DFT results

We ran PET-OMat-S (machine-learned potential) on orthorhombic WNbO4 (Cmmm, No. 65) (remark: doubtful: it relaxed to a cell whose proportions differ from the given one's by over 8%) and found that its mean atomic volume is 12.4 Å³/atom.
When orthorhombic CuGaSeTe (I2_12_12_1, No. 24) is calculated with r²SCAN, the mean atomic volume is 24.5 Å³/atom.
When Sn2SSe (Pmn21) is calculated with r2SCAN+rVV10, the mean atomic volume is 26.0 Å³/atom.
Experimentally, FeNi3 (Pm-3m) has a volume of 11.14 Å³/atom (diffraction). We ran PET-OMat-S (machine-learned potential) on FeNi3 (Pmmm) and found that its mean atomic volume is 11.0 Å³/atom.
As measured, unstrained BaTiO3 (P4mm) has a volume of 12.85 Å³/atom (diffraction). When tetragonal BTO (P4mm, No. 99) (-0.75% biaxial strain in the (001) plane) is calculated with GGA-PBEsol, the mean atomic volume is 12.6 Å³/atom.
Measurements on NbRu (P4/mmm) find a volume of 15.88 Å³/atom (diffraction). When rhombohedral NbRu (R-3m, No. 166) is calculated with GGA-PBEsol, the mean atomic volume is 15.4 Å³/atom.
Experiment gives unstrained BiSe (Fm-3m) a volume of 26.87 Å³/atom (diffraction). We ran GFN1-xTB (tight binding) on nevskite (bismuth monoselenide) (-1.5% biaxial strain in the (0001) plane) and found that its mean atomic volume is 26.5 Å³/atom.
We ran GGA-PBE on orthorhombic Nb5MoN6 (Amm2, No. 38) (+1% uniaxial strain along [010]) and found that its mean atomic volume is 10.7 Å³/atom.
We ran PET-OMat-S (machine-learned potential) on orthorhombic HfV3Si8 (Amm2, No. 38) (-0.75% uniaxial strain along [001]) and found that its mean atomic volume is 13.8 Å³/atom.
When Cu2GaAlO4 (P-3m1) (+2.4% biaxial strain in the (10-10) plane) is calculated with MACE-MPA-0 (machine-learned potential), the mean atomic volume is 11.2 Å³/atom.
When tetragonal HfVN2 (P4/mmm, No. 123) (no spin) is calculated with LAK, the mean atomic volume is 10.5 Å³/atom.
When trigonal Ca3Ni2Zn2Si4 (P-3m1, No. 164) is calculated with GGA-PBE, the mean atomic volume is 19.7 Å³/atom.
When orthorhombic CaAgO2 (Cmme, No. 67) (+2.4% uniaxial strain along [001]) is calculated with MACE-MPA-0 (machine-learned potential), the mean atomic volume is 14.0 Å³/atom.
We ran GGA-PBE on Cs2AgSbBr6 double perovskite (Fm-3m) and found that its mean atomic volume is 36.7 Å³/atom.
We ran rev-vdW-DF2 on hexagonal MoSnS2Te2 (P-6m2, No. 187) and found that its mean atomic volume is 23.6 Å³/atom.
Experiment gives unstrained LaZn (Pm-3m) a volume of 26.37 Å³/atom (diffraction). We ran PET-OMAD-S (machine-learned potential) on CsCl-type LaZn (Pm-3m) (-3% biaxial strain in the (111) plane) and found that its mean atomic volume is 24.0 Å³/atom.
When tetragonal CsPbBr2Cl (P4/mmm, No. 123) is calculated with r²SCAN, the mean atomic volume is 40.1 Å³/atom.
We ran GGA-PBEsol on rhombohedral Mg6ZnO7 (R-3m, No. 166) and found that its mean atomic volume is 9.4 Å³/atom.
When trigonal ScAl5N6 (P3m1, No. 156) is calculated with GGA-PBEsol, the mean atomic volume is 11.1 Å³/atom.
When monoclinic RuCo3Si8 (C2/m, No. 12) is calculated with GFN1-xTB (tight binding), the mean atomic volume is 14.4 Å³/atom.
When monoclinic Cd3In2GeO8 (Cm, No. 8) (-2% uniaxial strain along [100]) is calculated with DFT-LDA, the mean atomic volume is 13.1 Å³/atom.
When orthorhombic PbSi3C2Ge2 (Cmm2, No. 35) (-2% uniaxial strain along [001]) is calculated with GFN1-xTB (tight binding), the mean atomic volume is 17.2 Å³/atom.
We ran PBE+D4 on orthorhombic Si2P2O (Cmc2_1, No. 36) (-2% biaxial strain in the (001) plane) and found that its mean atomic volume is 16.8 Å³/atom.
When Ag3Cu2NiSn2 (R3m) (at 8 GPa) is calculated with DFT-LDA, the mean atomic volume is 14.7 Å³/atom.